Zr<sub>2</sub>I<sub>5</sub>F (Amm2) / vdW-DF3-opt2 / volume 36.7 Å³/atom
Mn<sub>2</sub>Cu<sub>9</sub>Sb (P4/mmm), at a pressure of 4.5 GPa / PBEsol / net magnetic moment 0.68 μB/atom
WSO<sub>6</sub> (Cmmm) / r2SCAN / volume 11.9 Å³/atom
Pb<sub>4</sub>Fe<sub>3</sub>O<sub>8</sub>Cl (P4/mmm), at a pressure of 6 GPa / r2SCAN / volume 14.0 Å³/atom; vs measured: Pb4Fe3O8Cl (P4mm) at ambient pressure: volume 14.70 Å³/atom (diffraction)
Ga2Al5As4Bi3 (R3m) / optPBE-vdW / volume 27.8 Å³/atom
BiPO<sub>4</sub> (I4<sub>1</sub>/a) / PBEsol / formation energy -2.00 eV/atom; vs measured: BiPO4 (monoclinic, P21/c): formation enthalpy -1173 kJ/mol
NaCl-type SnSe, biaxially strained by +2.25% in the (111) plane, cell otherwise fixed / rMS-RPBEl / energy relative to the unstrained cell 9.379 meV/atom / mean in-plane stress, positive in tension 2.339 GPa
Mg<sub>2</sub>CdZn<sub>2</sub>Te<sub>5</sub> (I-4m2) / HSE06 / volume 32.0 Å³/atom
Zr2Ir2InAl (P-6m2) / LDA / computed band gap 0.00 eV
Ba<sub>2</sub>CdSe<sub>2</sub>F<sub>2</sub> (P-4m2) / mBJ / hole mass (harmonic mean over directions) 1.232 m_e / median energy of the optical transitions 6.704 eV
CdAl<sub>4</sub>P<sub>4</sub>Te (R3m) / HSE06 / formation energy -0.59 eV/atom
ZrTe5 (Cmcm), +1.5% uniaxial strain along [001] / rev-vdW-DF2 / energy relative to the unstrained cell 1.444 meV/atom / uniaxial stress, positive in tension 0.805 GPa
Y<sub>2</sub>LuZn<sub>6</sub>Al<sub>6</sub> (Fmmm) / HSE06 / computed band gap 0.00 eV
Sn<sub>8</sub>GeSi<sub>7</sub> (P-4) / r2SCAN (remark: doubtful: the gap is so narrow that the bands may be inverted) / hole mass (harmonic mean over directions) 0.105 m_e
Ba2LaSbO6 (Fm-3m), on the lattice of Ba2DySbO6 / PBEsol / mean electron effective mass 0.53 m_e
Sc<sub>2</sub>Sb<sub>2</sub>Se<sub>3</sub>Te<sub>3</sub> (Pm), at a pressure of 4 GPa / r2SCAN+D3(BJ) / longest distance from Te to its first shell of neighbours 2.997 Å / change in volume -9.329 %
GaAlSb2 (Cm) / MACE-MPA-0 (machine-learned potential) / formation energy -0.17 eV/atom
UV2 (Fd-3m), +1.5% uniaxial strain along [001] / MACE-MPA-0 (machine-learned potential) / energy relative to the unstrained cell 0.683 meV/atom / uniaxial stress, positive in tension 0.864 GPa
Ge<sub>3</sub>Si<sub>2</sub>C (P3m1), [0001] axis strained uniaxially by -1.5% / HSE06 / computed band gap 0.00 eV
TaMnC (P-62m) / PBEsol+DMFT / largest lasting moment of a d shell in the paramagnet 0.284 μB / largest instantaneous moment of a d shell 1.864 μB / mass enhancement of the quasiparticles 1.244
URuGa<sub>5</sub> (P4/mmm), [001] axis strained uniaxially by +2.4% / LDA / density of states within about 0.4 eV of the Fermi level 0.913 states/eV per atom / largest spin moment on one atom 1.516 μB
CaZn<sub>3</sub>O<sub>4</sub> (P1), P1-type order, 42% pairs of dissimilar atoms / PBEsol / density 4.776 g/cm³ / mean distance to the nearest neighbour 1.995 Å / lattice constant a 3.373 Å / lattice constant b 5.768 Å / lattice constant c 6.293 Å
K<sub>2</sub>LiBi (Cmcm) / LDA / computed band gap 0.35 eV
CaCuAuGeS<sub>4</sub> (C2) / PET-OMAD-S+D3(BJ) (machine-learned potential) / lowest optical phonon at the zone centre (negative if imaginary) 41.11 cm⁻¹
Ba<sub>2</sub>GaNbO<sub>6</sub> (P4/mmm), [100] axis strained uniaxially by -2.4% / r2SCAN / volume 13.2 Å³/atom
HfPd<sub>2</sub>Cu (I4/mmm) / LDA / density of states within about 0.2 eV of the Fermi level 0.375 states/eV per atom / mean Fermi velocity 5.403 10⁵ m/s
Rh<sub>3</sub>Au (Cmmm) / LDA / formation energy 0.20 eV/atom
As4GeS8 (F-43m), at 1.5 GPa / r2SCAN / median energy of the optical transitions 3.850 eV
Sr2Zn4GeSi3 (P-4m2) / r2SCAN / lattice constant a 4.300 Å / lattice constant c 10.49 Å / density 5.079 g/cm³ / mean distance to the nearest neighbour 2.659 Å / shortest distance from Ge to its first shell of neighbours 2.575 Å / longest distance from Ge to its first shell of neighbours 2.575 Å
HfPbO4 (Cmmm) / r2SCAN / shear modulus (Hill average) 79.04 GPa / Young's modulus (Hill average) 207.6 GPa / Poisson's ratio (Hill average) 0.313 / longitudinal speed of sound in a polycrystal 5.561 km/s / transverse speed of sound in a polycrystal 2.900 km/s
Ta<sub>2</sub>Co<sub>2</sub>Ag (P4/mbm) / LDA / computed band gap 0.00 eV
AlB2-type TaB2 (P6/mmm), -1.5% uniaxial strain along [0001] / PBEsol / density of states within about 0.2 eV of the Fermi level 0.311 states/eV per atom / mean Fermi velocity 9.086 10⁵ m/s / energy relative to the unstrained cell 2.510 meV/atom / uniaxial stress, positive in tension -5.842 GPa